Crystal & Space group & System & Theory & Theoretical smallest direct gap [eV] & experiment \\
\hline
α-lithium gallium oxide & R$\bar{3}$m & - & revPBE & 4.724 & LiGaO2 (orthorhombic, Pna21): band gap = 5.6 eV \\
Ba$_{2}$ZrTiO$_{6}$ & P4mm & under biaxial strain of -1% in the (110) plane & GGA-PBEsol & 2.479 & - \\
BaHgO$_{2}$ & R$\bar{3}$m & - & r2SCAN+rVV10 & 2.998 & - \\
tetragonal strontium hafnium oxide & - & under biaxial strain of +4.5% in the (001) plane, other dimensions fixed & HSE06@PBE & 5.581 & SrHfO3 (Pnma): band gap = 6.1 eV (film, spectroscopic ellipsometry) \\
2H-WSe2 & P63/mmc & - & B3PW91 & 2.609 & smallest direct gap = 1.69 eV (as the energy of the A exciton, extrapolated to 0 K, by reflectance contrast spectroscopy, on a flake 20 nm thick) \\
germanium oxide (GeO$_{2}$) & Pa$\bar{3}$ & cell parameters taken from RuO$_{2}$ & HSE & 1.955 & unstrained GeO2 (rutile, P42/mnm): band gap = 4.68 eV \\
lithium hexafluoroarsenate(V) (LiAsF$_{6}$) & R$\bar{3}$ & uniaxial [11$\bar{2}$0] strain of -2% & PBE0@PBE & 8.399 & - \\
NaHF2 & R-3m & - & GW (G0W0@PBE) & 11.49 & - \\
ordered Ge$_{0.5}$Si$_{0.5}$O$_{2}$ & I$\bar{4}$m2 & - & GGA-PBE & 4.201 & - \\
ordered Si$_{0.875}$Ge$_{0.125}$ & P$\bar{4}$3m & under biaxial strain of +1.2% in the (001) plane & GW (G0W0@PBE) & 0.769 & - \\
GeF4 & I4/mmm & - & PBE0 & 7.222 & - \\
NaLiTaNbO$_{6}$ & R3 & under biaxial strain of -1% in the (10$\bar{1}$0) plane & mBJ & 4.054 & - \\
CsLuS$_{2}$O$_{8}$ & C2/m & under biaxial strain of +1.5% in the (100) plane & HSE & 7.254 & - \\
ZrPtS4 & P2/m & -3% uniaxial strain along [010] & GGA-PBEsol & 0.674 & - \\
ordered Mg$_{0.5}$Zn$_{0.5}$O & P3m1 & under biaxial strain of +1% in the (0001) plane & GW (G0W0@PBE) & 3.381 & Mg0.5Zn0.5O (alloy, P63mc): band gap = 4.5 eV (film) \\
Al$_{3}$P$_{2}$As & P3m1 & under biaxial strain of +0.75% in the (10$\bar{1}$0) plane & WC & 2.310 & - \\
AsI3 & R-3 & -1% uniaxial strain along [1-100] & rev-vdW-DF2 & 1.935 & - \\
ScInGa$_{2}$O$_{6}$ & Cm & under biaxial strain of +2% in the (001) plane & DFT-LDA & 1.500 & - \\
HgZn3Te4 & P3m1 & - & PBE0@PBE & 1.839 & - \\
Al$_{2}$TaNbO$_{8}$ & Cm & under biaxial strain of -1.5% in the (001) plane & HSE06@PBE & 5.906 & - \\
PbSrSn$_{2}$O$_{6}$ & Fm$\bar{3}$m & - & HSE06@PBE & 2.755 & - \\
ordered Ga$_{0.5}$Al$_{0.5}$As & P3m1 & - & r2SCAN+D3(BJ) & 1.326 & - \\
4H-germanium carbide & P6$_{3}$mc & P63mc (form 1) before relaxation & TPSS & 3.351 & - \\
sellaite (magnesium difluoride) & - & - & HSE06@PBE & 9.342 & band gap = 12.4 eV (reflectance) \\
HfSi2N4 & Pm & - & PBE0@PBE & 4.527 & - \\
TaNbO$_{5}$ & P2$_{1}$/m & under biaxial strain of +3% in the (001) plane & mBJ & 2.708 & - \\
ZrTiSn2S8 & C2/m & -3.6% biaxial strain in the (001) plane & HSE03 & 0.699 & - \\
barium aluminum tantalate (Ba$_{2}$AlTaO$_{6}$) & P4/mmm & - & r²SCAN & 1.716 & - \\
moschelite (mercury(I) iodide) & I4/mmm & uniaxial [100] strain of +1.5% & HSE06@PBE & 2.603 & - \\
SnSiO4 & Pmmm & at 10 GPa & GGA-PBEsol & 2.226 & - \\
Ga$_{2}$BP$_{3}$ & P3m1 & - & SCAN & 1.218 & - \\
caesium calcium hydride (CsCaH$_{3}$) & Pm$\bar{3}$m & under biaxial strain of +1% in the (111) plane & HSE06@PBE & 4.224 & - \\